Crystal  Space group  Case  Functional  Remark  Result  observed
Li4O4Si  Cmcm  -  MACE-MPA-0 (machine-learned potential)  -  incompressibility 88 GPa  -
CSi3  P3m1  (11-20) facet, 6.8 Å film  DFT-PBEsol  -  CBM depth below vacuum 4.55 eV  -
Al2GeNi9  P-3m1  (0001) facet, 12.2 Å film  DFT-PBEsol  -  work function φ 4.97 eV  -
MnP-type AsV  -  (001) facet, 12.5 Å film  DFT-PBE  -  average nearest-neighbor distance 2.449 Å; film thickness measured between the outermost atomic centers 11.97 Å; minimum interatomic distance 2.414 Å  -
Al3InP4  P-43m  -  GFN1-xTB (tight binding)  -  polycrystalline shear wave velocity 3.230 km/s; θ_D from elastic constants 380.1 K  -
BiCuOTe  P4/nmm  (100) facet, 6.1 Å film  DFT-PBE  -  average nearest-neighbor distance 2.389 Å; film thickness measured between the outermost atomic centers 4.540 Å; minimum interatomic distance 2.177 Å  -
zinc-blende HgTe  -  -  r2SCANh  -  calculated bandgap 0.29 eV  band gap = 0.0 eV (300 K)
VCoSb  F-43m  -  DFT-PBEsol  doubtful  density of states within about 0.4 eV of the Fermi energy 1.012 states/eV per atom; spin polarisation near the Fermi level 82.47 %  -
B2Co3Gd  P6/mmm  point defect C_{B}, 25% C  PBE+U  -  density of states within about 0.4 eV of the Fermi energy 0.532 states/eV per atom; spin polarisation near the Fermi level 9.53 %; largest local magnetic moment (spin contribution) 6.915 μB  -
Bi2GeTe4  R-3m  2D sheet, 1 layer  r2SCAN+rVV10  -  calculated bandgap 1.26 eV  bulk Bi2GeTe4 (R-3m): band gap = 0.2 eV
AgAu  -  (11-20) slab, about 9 Å thick ({110} on the underlying cubic axes), with Pd for the outermost Ag  WC  -  density of states within about 0.2 eV of the Fermi energy 0.344 states/eV per atom  -
MoTi  Cmmm  (010) facet, 11.7 Å film  EAM (force field)  -  surface energy per unit area 1.76 J/m²  -
W2MoSi6  C2/m  -  optB86b-vdW  doubtful: it includes the strain energy of another functional's geometry  formation energy -0.37 eV/atom  -
Sb2SeTe2  -  point defect Bi_{Se} in a sheet, under +1.2% of biaxial strain in its plane, 1 in 7  DFT (LDA)  -  work function φ 4.91 eV  -
KH  Fm-3m  -  GW (G0W0@PBE)  -  calculated bandgap 5.89 eV  -
CoGa6Ir  Pmn21  -  revPBE  -  density of states within about 0.4 eV of the Fermi energy 0.379 states/eV per atom; IrGa3–CoGa3 mixing energy (P42/mnm endmembers as reference) -7.314 meV atom⁻¹  -
Mo3MnAl2  P4mm  (110) surface, 8.7 Å film  MACE-MPA-0 (machine-learned potential)  -  surface energy per unit area 2.13 J/m²  -
Co2MnTi  Fm-3m  (110) facet, 6.0 Å film  revPBE  doubtful  density of states within about 0.2 eV of the Fermi energy 0.856 states/eV per atom; spin polarisation near the Fermi level 2.75 %; largest local magnetic moment (spin contribution) 3.475 μB  -
Al6VY  I4mm  -  DFT-PBEsol  -  lowest ω_opt(Γ) (< 0 if imaginary) 147.6 1/cm  -
galena (PbS)  Fm-3m  (001) surface, 14.8 Å film  DFT-HSE06  -  IP 4.60 eV  PbS (Fm-3m): ionisation energy = 5 eV (photoemission threshold)
ordered Hf0.5Zr0.5Si  P21/m  -  DFT-PBE  -  minimum interatomic distance 2.473 Å  -
2H-MoTe2  P63/mmc  sheet, 3 layers  HSE06@PBE  -  calculated minimum direct energy gap 1.572 eV  bulk MoTe2 (P63/mmc): smallest direct gap = 1.06 eV (spectroscopic ellipsometry)
TiO2(B)  C2/m  (001) surface, 18.8 Å film  DFT-r2SCAN  -  calculated minimum direct energy gap 3.174 eV  bulk TiO2 (anatase, I41/amd): smallest direct gap = 3.5 eV
HfMoN2  P-6m2  -  DFT-PBEsol  -  density of states within about 0.4 eV of the Fermi energy 0.421 states/eV per atom  -
GeSb2SeTe3  R3m  2D sheet, 1 layer  HSEsol  -  calculated minimum direct energy gap 0.519 eV  -
Ca2MgPdZn  Imm2  -  PET-MAD-S 1.6 (machine-learned potential)  -  G_VRH 19.41 GPa; VRH-averaged elastic modulus E 50.50 GPa  -
O8PbRu3  C2/m  point defect Sb_{Ru} (site 2 of 2), 1 in 6  DFT-PBEsol  -  density of states within about 0.4 eV of the Fermi energy 0.572 states/eV per atom  -
O3Sc2  -  (0001) slab, about 7 Å thick  WC  -  IP 8.43 eV  -
LiO3Os  R-3c  -  DFT-PBEsol  -  V/N 9.7 Å^3/atom  -
MnRuP2  P21/m  (001) surface, 18.0 Å film  DFT-PBE  doubtful  density of states within about 0.2 eV of the Fermi energy 0.752 states/eV per atom  -
diamond cubic Si  Fd-3m  (111) surface, 12.6 Å film, hydrogen-capped  DFT-HSE06  -  IP 5.17 eV  -
IrRu  R-3m  (11-20) facet, 6.7 Å film  DFT (LDA)  -  density of states within about 0.2 eV of the Fermi energy 1.340 states/eV per atom  -